{"formula": "lead zirconate", "sg": "P4mm, No. 99", "xc": "r2SCAN", "energy of formation [eV/atom]": -2.8}
{"formula": "cubic lead hafnate", "sg": "Pm-3m, No. 221", "experimental value": "PbHfO3 (orthorhombic perovskite, Pbam): bulk modulus = 142 GPa", "xc": "PBEsol", "bulk modulus [GPa]": 181}
{"formula": "Sn2Ge3Si7", "sg": "Cm, No. 8", "xc": "PET-MAD-S 1.6 (machine-learned potential)", "bulk modulus [GPa]": 71}
{"formula": "selenium", "sg": "C2/m, No. 12", "experimental value": "Se (P21/c): volume = 29.81 Å³/atom (299 K, diffraction)", "xc": "optB88-vdW", "volume [Å³/atom]": 24}
{"formula": "CaCu5-type LaCo5", "case": "-1.5% axial strain in the [1-100] direction", "experimental value": "unstrained LaCo5 (P6/mmm): volume = 14.96 Å³/atom (diffraction)", "xc": "PET-OMat-S (machine-learned potential)", "volume [Å³/atom]": 14}
{"formula": "MgZr11Si8 (magnesium zirconium silicide)", "sg": "P4/m, No. 83", "xc": "PET-OMat-S (machine-learned potential)", "remark": "without LO-TO splitting", "top optical phonon [cm-1]": 399}
{"formula": "scandium aluminate", "sg": "C2/m, No. 12", "case": "-1.5% (001) biaxial strain", "experimental value": "unstrained ScAlO3 (Pnma): volume = 9.30 Å³/atom (293 K, diffraction)", "xc": "PET-OMAD-S (machine-learned potential)", "volume [Å³/atom]": 10}
{"formula": "intermetallic ScNbNi2", "sg": "Pm, No. 6", "xc": "MACE-MPA-0 (machine-learned potential)", "lowest optical phonon at the zone centre (negative if imaginary) [cm⁻¹]": 108.9}
{"formula": "face-centered cubic gold", "experimental value": "density = 19.3 g/cm³ (native gold), a = 4.079 Å (fcc, 298 K, X-ray diffraction)", "xc": "PBE", "density [g/cm³]": 18.01, "mean distance to the nearest neighbour [Å]": 2.950, "lattice constant a [Å]": 4.173, "mean distance from the Au site to its 12 nearest neighbours [Å]": 2.950}
{"formula": "Sb2FeGaO6", "sg": "R3, No. 146", "case": "-4.5% (0001) biaxial strain", "xc": "PBE", "strain normal to the (0001) plane [%]": 1.030}
{"formula": "CeFeCoGe2 (cerium iron cobalt germanide)", "sg": "I-4m2, No. 119", "case": "+2% biaxial (001) strain at constant perpendicular cell length", "xc": "PBEsol", "mean distance to the nearest neighbour [Å]": 2.510, "shortest distance from Ce to its first shell of neighbours [Å]": 3.169, "longest distance from Ce to its first shell of neighbours [Å]": 3.206}
{"formula": "B20 MnSi", "sg": "P213", "case": "+3% uniaxial strain along [110]", "experimental value": "unstrained MnSi (cubic B20, P213): saturation moment per atom = 0.2 μB (single crystal, SQUID magnetometry)", "xc": "AM05", "net moment [μB/atom]": 0.5}
{"formula": "ordered Sc0.75In0.25N", "sg": "P4/mmm, No. 123", "case": "+2% axial strain in the [100] direction", "xc": "PET-MAD-S 1.6 (machine-learned potential)", "lowest optical phonon at the zone centre (negative if imaginary) [cm⁻¹]": 126.6}
{"formula": "V2MoS6 (vanadium molybdenum sulfide)", "sg": "P4_2/mnm, No. 136", "xc": "LDA+U", "density of states within about 0.4 eV of the Fermi level [states/eV per atom]": 0.660}
{"formula": "ordered Mg0.5Cd0.5Ga2O4", "sg": "F-43m, No. 216", "case": "-1% (001) biaxial strain", "xc": "PBE", "energy relative to the unstrained cell [meV/atom]": 1.265, "mean in-plane stress, positive in tension [GPa]": -1.667}
{"formula": "SrPtAs", "sg": "P63/mmc", "case": "-3.6% uniaxial strain along [1-100]", "xc": "PET-OMat-S (machine-learned potential)", "remark": "without LO-TO splitting", "top optical phonon [cm-1]": 214}